DFT results

HSE06 predicts that Mg3BiSb (P3m1) has a calculated band gap Eg of 0.42 eV.
HSE06 predicts that Ca3Zr2O7 (Cmcm) has a calculated band gap Eg of 5.05 eV.
an optimally tuned hybrid with spin-orbit coupling gives Ruddlesden-Popper Ba2ZrS4 a calculated band gap Eg of 1.81 eV.
r2SCAN predicts that Ta2NiAs (P21/m) has a calculated band gap Eg of 0.00 eV.
HSE06 gives In3AsP2 (Cc) a calculated band gap Eg of 1.00 eV.
HSE06+D3 gives PbSb2Te4 (R-3m) a calculated band gap Eg of 0.41 eV.
HSE06 gives RbCu3Se2 (C2) a calculated band gap Eg of 1.14 eV.
r2SCAN gives Sc3PdAl3Si2 (P-62m) a calculated band gap Eg of 0.00 eV.
HSE06 predicts that GeTe (Pnma) has a calculated band gap Eg of 0.64 eV. In experiments on GeTe (amorphous), the optical gap is 0.52 eV (298 K, photon energy where absorption coefficient is 100 cm-1).
HSE06 gives BaTeO4 (Pbcn) a calculated band gap Eg of 4.27 eV.
QSGW gives ordered Mg0.25Zn0.75Te (I-42m) a calculated band gap Eg of 3.18 eV. Experiment gives Mg0.25Zn0.75Te (alloy, F-43m) a band gap of 2.4 eV (UV-vis-NIR transmittance).
HSEsol predicts that BaCu2O2 (I41/amd) has a calculated band gap Eg of 2.49 eV.
DD-RSH-CAM with spin-orbit coupling predicts that Ba2MgSi2O7 (P-421m) has a calculated band gap Eg of 8.52 eV. In the lab, Ba2MgSi2O7 (phase not stated) shows a band gap of 7.44 eV (approximate, host of Eu-doped phosphor, photoluminescence excitation).
r2SCAN predicts that CoNi2 (Immm) has a calculated band gap Eg of 0.00 eV.
B3LYP gives MgBeSn2As4 (I-4) a calculated band gap Eg of 1.36 eV.
r2SCAN predicts that Sr4Ta25O40 (P2/m) has a calculated band gap Eg of 0.00 eV.
HSE06 gives RbNdTe4 (P4/nbm) (remark: 4f levels left out) a calculated band gap Eg of 0.81 eV.
HSE06 predicts that AlV3O9 (C2/c) has a calculated band gap Eg of 3.90 eV.
HSE06 predicts that ordered Hg0.25Zn0.75Te (Pmn21) has a calculated band gap Eg of 1.65 eV.
HSE06 gives Al5As3S3 (Cm) a calculated band gap Eg of 2.35 eV.
DD-RSH-CAM with spin-orbit coupling gives ordered MgTe0.75Se0.25 (P-4m2) a calculated band gap Eg of 3.44 eV.
r2SCAN+rVV10 gives CaIn (I4/mmm) a calculated band gap Eg of 0.00 eV.
r2SCAN predicts that NaCa4B3N6 (Im-3m) has a calculated band gap Eg of 2.58 eV.
HSE06 predicts that KV3O7 (Pmmn) has a calculated band gap Eg of 1.57 eV.